* CdBa₂SeO₆ (Fm3̄m): HSE06 hybrid DFT atomic volume 13.6 Å³/atom
* Sr₄Ba₃O₇ (Immm), -2.4% uniaxial strain along [001]: r2SCAN meta-GGA atomic volume 18.8 Å³/atom
* SrLaRu2Ge2 (P4mm): MS0 atomic volume 22.6 Å³/atom
* Pd₄Ru₂Sc₃Zr₃ (I4/mmm), +1.6% biaxial strain in the (110) plane: r2SCAN+SOC atomic volume 18.1 Å³/atom
* CuPtAg (P4/nmm): EAM (force field) (remark: doubtful: it relaxed to a cell whose proportions differ from the given one's by over 8%) atomic volume 14.2 Å³/atom
* Ru₂SrO₆ (P3̄1m), -1.5% biaxial strain in the (0001) plane: DFT (PBEsol) atomic volume 13.4 Å³/atom
* Mo₂Ti₂CN₃ (Imm2): DFT (PBEsol) atomic volume 9.7 Å³/atom
* famatinite-type Cu₃AsSe₄, +1.6% uniaxial strain along [001]: HSE06 hybrid DFT atomic volume 21.7 Å³/atom
* Ge₃Si₅ (R3m), +0.8% uniaxial strain along [0001]: DFT (PBEsol) atomic volume 21.1 Å³/atom
* Ni₄CdSc (F4̄3m), +2% uniaxial strain along [001]: WC atomic volume 13.1 Å³/atom
* BiGaBa₂O₆ (Fm3̄m): DFT (PBEsol) atomic volume 13.8 Å³/atom
* AlIn₄P₅ (Imm2): r2SCAN meta-GGA atomic volume 24.6 Å³/atom
* SnZnNa₂Cl₆ (R3): r2SCAN meta-GGA atomic volume 24.9 Å³/atom
* MgI2 (R-3m): HSE06+D3 atomic volume 35.4 Å³/atom; vs experimental value: MgI2 (P-3m1): volume = 34.18 Å³/atom (150 K, diffraction)
* Ga₂Mo₃ZrC₂ (P3m1): r2SCAN meta-GGA atomic volume 14.0 Å³/atom
* Hf2HgI2Br2 (C2/m): PET-OMAD-S (machine-learned potential) atomic volume 31.0 Å³/atom
* PtCu2Al (P4/mmm): MACE-MPA-0 (machine-learned potential) atomic volume 13.3 Å³/atom
* Ni₂LaB₂ (C2/c): r2SCAN meta-GGA atomic volume 13.1 Å³/atom
* Ba2V2O7 (C2/m): vdW-DF-C09 atomic volume 17.2 Å³/atom
* CdHg2ZnTe4 (Amm2): DFT-LDA atomic volume 32.1 Å³/atom
* HfVB2 (Amm2): rev-vdW-DF2 atomic volume 11.0 Å³/atom
* InHOS (P2₁/m): MACE-MPA-0 (machine-learned potential) atomic volume 16.0 Å³/atom
* Ca3ZnO4 (Cmmm): DFT-LDA atomic volume 12.1 Å³/atom
* BCl (P4₂/nmc), at 0.5 GPa: r2SCAN+D3(BJ) atomic volume 20.5 Å³/atom; vs experimental value: BCl (P42/nmc) at ambient pressure: volume = 22.29 Å³/atom (diffraction)